r2SCAN meta-GGA gives Cs at the Rb position (Cs<sub>Rb</sub>) (10-fold site) in Rb<sub>5</sub>CoTeO<sub>2</sub> (P4/mmm, No. 123) (substituted fraction x = 1/20) a net μ<sub>spin</sub> per cell of 8 Bohr magnetons and a maximum atom-resolved spin moment of 1.768 Bohr magnetons. rev-vdW-DF2 predicts that ordered Zr<sub>0.5</sub>Ti<sub>0.5</sub>Se<sub>2</sub> (P2/m, No. 10) has a D(E) averaged from about 0.4 eV below to about 0.4 eV above E<sub>F</sub> of 0.292 states/eV per atom. HSE06 hybrid DFT predicts that Zr<sub>2</sub>Ru<sub>3</sub>PdSi<sub>3</sub> (Amm2, No. 38) has a calculated E<sub>g</sub> of 0.0 eV. r2SCAN meta-GGA predicts that zinc-blende ScN has a mean atomic volume of 14 Å³ per atom. In experiments on ScN (Fm-3m), the volume is 11.39 Å³/atom (diffraction). HSE06 hybrid DFT gives the (100) surface plane of ZnAl (P4/nmm, No. 129) (4.2 Å thin film) a D(E) averaged from about 0.2 eV below to about 0.2 eV above E<sub>F</sub> of 0.404 states/eV per atom. HSE06 hybrid DFT gives MgCd<sub>2</sub>O<sub>3</sub> (Cmc2<sub>1</sub>, No. 36) a calculated maximum bandgap in the neighbourhood of the Fermi energy of 2.274 eV and a calculated occupied-unoccupied gap of 2.274 eV. DFT (PBEsol) predicts that the (11-20) surface plane of Zr<sub>2</sub>TiN (P6<sub>3</sub>/mmc, No. 194) (6.3 Å thin film) has a surface energy σ of 2.1 J m⁻². HSE06 hybrid DFT gives the (11-20) surface plane of KLiRhF<sub>6</sub> (P312, No. 149) (10.5 Å thin film) an electron affinity (EA) of 6.9 eV. HSE06+D3 gives a sheet of MgVI4 (P2/m) (1 layer) an average electron effective mass of 0.34 m0. TPSS predicts that Zr2Ta3Fe (R-3m) has a calculated E<sub>g</sub> of 0.0 eV. HSE06 hybrid DFT predicts that a neutral Cd monovacancy (V<sub>Cd</sub>) in CsNiCl3-type CsCdBr<sub>3</sub> (supercell size: 30 atoms) has a calculated maximum bandgap in the neighbourhood of the Fermi energy of 3.901 eV, a calculated occupied-unoccupied gap of 0.091 eV, a net μ<sub>spin</sub> per cell of 2 Bohr magnetons and a maximum atom-resolved spin moment of 0.178 Bohr magnetons. When undoped CsCdBr3 (P63/mmc) is measured, the optical gap is 4.1 eV (experimental value quoted from earlier work). SCAN+rVV10 predicts that Fe<sub>2</sub>Pd<sub>9</sub>Bi (P4/mmm, No. 123) has a D(E) averaged from about 0.4 eV below to about 0.4 eV above E<sub>F</sub> of 0.668 states/eV per atom, a DOS spin polarization near E<sub>F</sub> of -42.59 % and a maximum atom-resolved spin moment of 3.561 Bohr magnetons. DFT-LDA gives the neutral O interstitial (O<sub>i</sub>) in Ca<sub>2</sub>Ir<sub>2</sub>GaSi (P4mm, No. 99) (24-atom supercell, referenced to the pure elements) (remark: doubtful: it includes the strain energy of another functional's geometry) a formation enthalpy of -5.3 eV. EAM (force field) predicts that CoNi<sub>4</sub>Cu (P4/mmm, No. 123) has a mean atomic volume of 11 Å³ per atom. OFR2 gives the (001) surface plane of Au<sub>6</sub>In<sub>3</sub>Sb<sub>2</sub> (P2<sub>1</sub>/c, No. 14) (9.8 Å thin film) (remark: doubtful: the cells may differ in a second way, such as a distortion that only some of them made, so their differences needn't come from the stated change) an electron work function of 4.4 eV. r2SCAN meta-GGA predicts that LuNbO<sub>4</sub> (I4<sub>1</sub>/amd, No. 141) has an average electron effective mass of 1.03 m0.